Computed values

Formula  Space group  System  observed  Functional  Remark  Volume [Å³ per atom]
YRh₂GaSi  P4/nmm, no. 129  -  -  r2SCAN  -  17
ordered WS₁.₅Te₀.₂₅Se₀.₂₅  Pm, no. 6  -  -  rev-vdW-DF2  -  19
spinel cadmium indate  Fd-3m, no. 227  at 12 GPa  CdIn2O4 (Fd-3m) at ambient pressure: volume 13.75 Å³/atom (diffraction)  HSE06  -  13
HfTa2C  Cmcm  -  -  r2SCAN  -  16
CoWAs2  P63/mmc  -  -  LDA  -  14
BaYCo₂O₅  P4/mmm, no. 123  spins ferromagnetic  BaYCo2O5 (P4/mmm): volume 12.61 Å³/atom (diffraction)  PBEsol  doubtful  12
La₃AuGa₅  P-62m, no. 189  -  -  PET-OMat-S (machine-learned potential)  -  24
ScFe2Ga4  I4/mmm  at 2 GPa  -  PBEsol  -  14
NbWCN  Pm, no. 6  -  -  r2SCAN  -  13
ordered Sc₀.₆Al₀.₂Ga₀.₂N  Imm2, no. 44  -  -  rMS-RPBEl  -  11
Pb3Sb2O8  C2/m  -3% biaxial strain in the (001) plane  -  rev-vdW-DF2  -  16
MnAu4Mg3  I4/mmm  -  -  PBEsol  -  17
MgPd₂Ag  Fm-3m, no. 225  -  -  MS1  -  16
Au2Pb  Fd-3m  -1.5% biaxial strain in the (001) plane  unstrained Au2Pb (Fd-3m): volume 20.75 Å³/atom (diffraction)  EAM (force field)  -  21
oxammite (C₂H₁₀N₂O₅)  -  -  volume 8.26 Å³/atom (diffraction)  HSE06+D3(BJ)  -  8
Tl₄MoS₄  P-43m, no. 215  -  -  PBEsol  -  27
Ca₂Ni₄AgSb₃  P-4m2, no. 115  -  -  r2SCAN  -  19
FeRhPtNi  Pmmm, no. 47  -  -  AM05  -  13
MnFe₂PtNi₂  P2/m, no. 10  -  -  PBEsol  -  12
Sn₄Ge₅Si₅  R3m, no. 160  +2% biaxial strain in the (0001) plane  -  PBEsol  -  26
Ge₃ZrO₈  P-42m, no. 111  -  -  SCAN+rVV10  -  10
Ir₈Li₃ZnGe₄  I4/mmm, no. 139  -  -  MACE-MPA-0 (machine-learned potential)  -  13
Rb3KZn2Pb2  Pm  -  -  PET-OMAD-S (machine-learned potential)  -  39
Ta₃Pd  Cmmm, no. 65  at 12 GPa  -  PBEsol  -  16
RbAlS₂  Ama2, no. 40  -  -  PET-OMat-S+D3(BJ) (machine-learned potential)  -  31
ThFe₂Si₂  I4/mmm, no. 139  -3.6% uniaxial strain along [100]  -  PBEsol  -  15
YOI (yttrium oxyiodide)  R-3m, no. 166  -2.4% biaxial strain in the (0001) plane  -  r²SCAN+D3(BJ)  -  23
MnFe₂Ni₅  Cmmm, no. 65  -  -  MEAM (force field)  -  11
OsO4  I-42m  at 4 GPa  OsO4 (C2) at ambient pressure: volume 16.43 Å³/atom (diffraction)  HSE06+D3  -  14
Ta₅Sb  P2/m, no. 10  -  -  LDA  -  18
Ba₂Ag₄InGe₃  P-4m2, no. 115  -  -  HSE03  -  24
Ca2Au5Al2  P4/mmm  +1% biaxial strain in the (100) plane  -  SG4  -  20